First-principles data

ilmenite-type ZnGeO3 was studied in PBE, where its cell volume per atom equals 10.3 Å^3/atom. Hg2SeTe [R-3m] was studied in PBEsol, where its E_form equals -0.07 eV atom⁻¹. AgLiSb2F12 [R-3m, No. 166] (under 5 GPa) was studied in PBEsol, where its cell volume per atom equals 15.5 Å^3/atom. V2Se5 [I4/mmm] was studied in PBEsol, where its ρ_calc equals 3.540 g/cm^3, its ⟨d_NN⟩ equals 2.299 angstrom, its lattice constant a equals 6.380 angstrom, its c-axis length equals 11.45 angstrom and its average distance from the Se site to its 2 nearest neighbors equals 2.320 angstrom. BaTiO3 [Pm-3m, No. 221] (in the unit cell of SrTiO3) was studied in PBEsol, where its static dielectric constant ε_0 equals 292.1. Experimentally, unstrained BaTiO3 (cubic, Pm-3m) has a static permittivity of 1610 (448 K, at 1 MHz). Within SevenNet-0 (machine-learned potential), TiNbO4 [Cmmm, No. 65] (biaxially strained by +3% in the (001) plane) is found to have a ΔE vs. the undeformed cell of 20.23 meV/atom and an avg. in-plane stress (+ = tension) of 9.243 GPa. Within PBE, NbMo [Cmmm] (at 4 GPa) is found to have a N(E) within ~0.2 eV of E_F of 0.618 states/eV per atom and an average electron speed at the Fermi level of 7.748 10⁵ m/s. Within SevenNet-l3i5 (machine-learned potential), Pb3Si2C [I-4m2, No. 119] is found to have a lowest zone-center optical phonon frequency (negative if imaginary) of 47.41 cm^-1. Si [P6_3/mmc, No. 194] was studied in PBEsol, where its ρ_calc equals 3.321 g/cm^3, its ⟨d_NN⟩ equals 2.676 angstrom, its lattice constant a equals 2.676 angstrom, its c-axis length equals 9.060 angstrom and its average distance from the Si site to its 12 nearest neighbors equals 2.709 angstrom. Measurements on Si (cubic, Fd-3m) find a density of 2.33 g/cm³ (298 K). SbTaSe4 [P-6m2, No. 187] (biaxially strained by -1% in the (0001) plane) was studied in PBE+D3(BJ), where its lattice constant a equals 3.486 angstrom, its c-axis length equals 13.08 angstrom, its ρ_calc equals 7.462 g/cm^3, its ⟨d_NN⟩ equals 2.693 angstrom, its shortest bond length from Se to its first coordination sphere equals 2.611 angstrom and its maximum first-shell bond length around selenium equals 2.775 angstrom. theta-Al2O3 (ε_[010] = +3%, uniaxial) was studied in rigid-ion Morse (force field), where its ΔE vs. the undeformed cell equals 7.178 meV/atom and its uniaxial stress (tension positive) equals 8.373 GPa. Within PBE, Hf2Ru5N7 [C2/m] is found to have a cell volume per atom of 10.3 Å^3/atom. Within r2SCAN+D3(BJ)-ATM, α-quartz SiO2 [P3_221, No. 154] is found to have a lowest zone-center optical phonon frequency (negative if imaginary) of 133.7 cm^-1, a relative permittivity ε_r (electronic contribution, averaged over directions) of 2.406, a n_avg (long-wavelength limit, mean over directions) of 1.551 and an extraordinary minus ordinary refractive index of 0.009. In experiments on it, the electronic permittivity is 2.4 (α-quartz), the refractive index is 1.5442 (α-quartz, at 589.2 nm) and the size of the birefringence is 0.0091 (quartz, single crystal, at 600 nm). gamma-Nb4N3 [I4/mmm] (-3.6% biaxial strain in the (001) plane, other dimensions held) was studied in PBEsol, where its ⟨d_NN⟩ equals 2.098 angstrom, its shortest bond length from N to its first coordination sphere equals 2.098 angstrom and its maximum first-shell bond length around nitrogen equals 2.162 angstrom. Within PBE, zinc-blende SiGe is found to have a calculated E_g of 0.61 eV. Experimentally, Si0.5Ge0.5 (alloy, amorphous) has an optical gap of 1.45 eV (film, hydrogenated a-Si,Ge:H, about 50 at.% Ge, glow discharge, Tauc plot). Within LDA, Hf2ZrNbO8 [Pmm2, No. 25] (biaxially strained by -1.2% in the (010) plane) is found to have a cell volume per atom of 10.3 Å^3/atom. Within MACE-MPA-0 (machine-learned potential), Co2NiCu2 [R3m, No. 160] is found to have an E_form of 0.02 eV atom⁻¹. Within r2SCAN, Li2NiMn3O8 [R-3m] (+1% biaxial strain in the (0001) plane) (remark: not the ground state) is found to have a net magnetic moment μ of 0.79 Bohr magnetons per atom. Experiment gives unstrained LiNi0.5Mn1.5O4 (cation-ordered cubic spinel, P4332) a saturation moment per atom of 0.4571 μB (powder, 2 K, VSM magnetization isotherm). beta-GaSe [P63/mmc] (+0.8% biaxial strain in the (0001) plane) was studied in r2SCAN+D3(BJ), where its calculated lowest direct band-gap energy E_dir equals 1.285 eV. In experiments on unstrained GaSe (P63/mmc), the smallest direct gap is 1.97 eV (powder, diffuse reflectance). Within LDA, La2GaScO6 [R-3, No. 148] is found to have a hole conductivity effective mass (directional harmonic mean) of 1.293 m_0. TaAsBr [P-3m1] was studied in r2SCAN+rVV10, where its calculated E_g equals 0.00 eV. Sr2ZrTiO6 [Amm2] was studied in PBEsol (remark: doubtful), where its m_e* equals 2.55 m_0. Within AM05, a 2D sheet of TaSnSe4 (in-plane ε_xx = ε_yy = +2%) is found to have a work function φ of 5.42 eV. Within r2SCAN+D3(BJ), Li6CSe [P-6m2, No. 187] is found to have a N(E) within ~0.2 eV of E_F of 0.083 states/eV per atom.